Computed values

crystal  space group  system  method  remark  E_vac − E_VBM [eV]  observed
CdCl₂  R3̄m  two-dimensional crystal, number of layers: 2  DFT-r2SCAN  -  8.35  -
rutile GeO2  P42/mnm  (101) surface, 4.8 Å film  HSE06@PBE  -  10.30  -
InGa2As3  Cmc21  (010) surface, 10.6 Å film  DFT-r2SCAN  -  5.12  -
TiO₂ (0 0 1)  Pnma  18.1 Å thick film  rSCAN  -  6.98  TiO2 (P42/mnm): ionisation energy = 7.36 eV (single crystal, (001) face, photoelectron spectroscopy)
AgNaO (1 1 0)  F4̄3m  5.9 Å thick film  DFT-PBEsol  -  3.79  -
ordered Ga₀.₅Al₀.₅P₀.₅Sb₀.₅ (112̄0)  P3m1  16.4 Å thick film  DFT-PBEsol  -  4.57  -
AlGa₄InN₆ (0 1 0)  Cm  4.9 Å thick film  DFT (LDA)  -  5.89  -
ordered MoS₀.₅Se₁.₅  Pmn2₁  two-dimensional crystal, 1-layer-thick film  HSE06@PBE  doubtful  5.71  -
HfC (0001)  P6₃/mmc  11.6 Å thick film  DFT-PBE  -  3.92  -
ordered HfPtSe₀.₅S₃.₅  -  two-dimensional crystal  DFT-HSE06  doubtful  6.57  -
ZnO  -  (101̄0)-oriented film, ~14 Å thick, outermost Zn replaced by Ni  DFT-r2SCAN  -  5.67  -
RuTe2  Pa-3  (001) surface, 12.8 Å film  DFT-r2SCAN  -  5.04  -
Zn₃Hg₂MgO₆ (1 0 0)  C2  5.1 Å thick film  DFT-PBE  -  5.97  -
WTeS  C2/m  two-dimensional crystal, number of layers: 2  DFT-r2SCAN  -  4.80  -
Ga6Se3Te2S  -  neutral Te-on-Se antisite (site 1 of 2) in a sheet, 36-atom cell  WC  doubtful  5.65  -
Sb4Se3Te3  Pm  sheet, 2 layers  HSE06@PBE  doubtful  5.42  -